Simulation summary

crystal  space group  case  experimental value  functional  remark  result
Nb4Se3S5  Cm  -  -  DFT (LDA)  doubtful: it includes the strain energy of another functional's geometry  mixing energy relative to NbSe2 and NbS2 in the P-3m1 structure -0.016 meV/atom
Sc2O2S (scandium oxysulfide)  P-3m1, #164  -  Sc2O2S (hexagonal, P63/mmc): formation enthalpy = -1828 kJ/mol (298 K)  DFT (LDA)  doubtful: it includes the strain energy of another functional's geometry  formation energy per atom -3.50 eV atom⁻¹
NiSe2 (nickel diselenide)  P-3m1, #164  (0001)-plane biaxial strain: +2.4%  -  r2SCAN+D3(BJ)  -  calculated band gap Eg 0.00 eV
AuCuZn  P3m1  -  -  r2SCAN+SOC  -  DOS near EF (about ±0.2 eV) 0.273 states/eV per atom; ⟨vF⟩ 11.22 10⁵ m/s
Mn4Rh4BiSb3  P-43m, #215  -  -  DFT-r2SCAN  -  lowest zone-center optical phonon frequency (negative if imaginary) 86.83 1/cm
In3Ga2AlSb6  Pmm2  -  -  r2SCAN+D3(BJ)-ATM  -  calculated band gap Eg 0.42 eV
MgSnF6 (magnesium hexafluorostannate)  R-3, #148  -  -  GW (G0W0@r2SCAN)  -  calculated band gap Eg 10.09 eV
HfZrCS  R3m, #160  -  -  GAM  -  DOS near EF (about ±0.2 eV) 0.108 states/eV per atom
MgLa3Y2  P4/mmm, #123  +1.5% [110] uniaxial strain, lateral dimensions fixed  -  OFR2  -  DOS near EF (about ±0.2 eV) 1.490 states/eV per atom; energy relative to the unstrained structure 1.074 meV/atom; σ (uniaxial, tension positive) 0.771 GPa
GeAs2Te4  R-3m, #166  ε_biax = +2.4% in the (0001) plane, all other strains zero  -  rVV10  -  lowest zone-center optical phonon frequency (negative if imaginary) -85.58 1/cm
Zr2Ni2Si  Immm, #71  -  -  PET-OMat-S (machine-learned potential)  -  lowest zone-center optical phonon frequency (negative if imaginary) 141.6 1/cm
WSTe  R3m, #160  -  -  HSE06+D3(BJ)  -  calculated band gap Eg 1.07 eV
Cd2MgSTe2  Imm2, #44  -  -  DFT-r2SCAN  -  lowest zone-center optical phonon frequency (negative if imaginary) 34.60 1/cm; isotropic average of the lattice thermal conductivity tensor at 300 K 4.494 W/(m K); isotropic average of the lattice thermal conductivity tensor at 300 K in the absence of isotopic disorder 4.576 W/(m K)
Cd2Hg2SeS3  C2  -  -  TPSS  -  calculated band gap Eg 0.31 eV
Ta5Nb  P4/mmm, #123  -  -  r2SCAN+rVV10  -  volume per atom 17.9 Å³ per atom
Cu2TiAs2  P-3m1, #164  -  -  DFT-r2SCAN  -  DOS near EF (about ±0.2 eV) 0.232 states/eV per atom
In2Ga3As3Sb2  R3m, #160  -  -  r2SCAN+SOC  -  volume per atom 27.5 Å³ per atom
PdAu5  Cmmm  -  -  AM05  -  volume per atom 16.7 Å³ per atom
chalcopyrite silver gallium telluride  -  -  bulk modulus = 41.2 GPa (by x-ray diffraction under pressure, on a powder)  DFT-PBEsol  -  incompressibility 49 GPa
LiHfNO  Pmmn  -  -  DFT-HSE06  -  formation energy per atom -2.33 eV atom⁻¹
Zn2Cu  P4/nmm  -2.4% biaxial strain in the (001) plane  -  PET-OMat-S (machine-learned potential)  -  energy relative to the unstrained structure 1.026 meV/atom; mean in-plane normal stress in the tension-positive convention -0.428 GPa
K2PdS2  Immm, #71  -  -  PET-OMAD-S (machine-learned potential)  -  isotropic average of the lattice thermal conductivity tensor at 300 K 3.010 W/(m K); isotropic average of the lattice thermal conductivity tensor at 300 K in the absence of isotopic disorder 3.056 W/(m K)
BaPbLu4O8  Amm2, #38  (001)-plane biaxial strain: +1.5%  -  DFT-r2SCAN  without LO-TO splitting  maximum zone-center phonon frequency (no LO-TO splitting) 564 1/cm
TaNiGe  P63mc, #186  -  -  DFT-PBEsol  -  DOS near EF (about ±0.2 eV) 0.498 states/eV per atom; Hill-averaged shear modulus GH 93.27 GPa; Young's modulus (Voigt–Reuss–Hill average) 240.1 GPa; C11 329.6 GPa; C12 142.0 GPa; C13 119.8 GPa
Y3Au2Si  P4/mmm, #123  -  -  HSE03  -  calculated band gap Eg 0.00 eV
Co2Si (dicobalt silicide)  Fm-3m, #225  ε_biax = +2% in the (001) plane, all other strains zero  -  DFT (LDA)  -  DOS near EF (about ±0.2 eV) 1.506 states/eV per atom; ⟨vF⟩ 2.885 10⁵ m/s; spin polarization near EF -28.78 %; maximum local spin moment 0.225 μ_B; energy relative to the unstrained structure 13.18 meV/atom; mean in-plane normal stress in the tension-positive convention 8.804 GPa
Zn3Zr2TiN6  C2/m, #12  -  -  AM05  doubtful: it includes the strain energy of another functional's geometry  formation energy per atom -1.03 eV atom⁻¹
Ta2MoIr  Fm-3m, #225  -  -  DFT-PBEsol  -  DOS near EF (about ±0.2 eV) 0.720 states/eV per atom; ⟨vF⟩ 4.336 10⁵ m/s
K2OsO2Br2Cl2  Fmmm, #69  -  -  DFT-HSE06  -  volume per atom 26.8 Å³ per atom
Fe3N (triiron nitride)  P6322, #182  -  saturation moment per atom = 1.5 μB (spontaneous magnetisation)  rMS-RPBEl  -  total magnetic moment per atom 1.66 μB/atom
SrCaZn2Sn2  P3m1, #156  -  -  DFT-PBEsol  -  DOS near EF (about ±0.2 eV) 0.137 states/eV per atom
Ga4Al4TeSe7  P3m1, #156  -  -  optPBE-vdW  -  hole effective mass mh* harmonically averaged over directions 0.288 m₀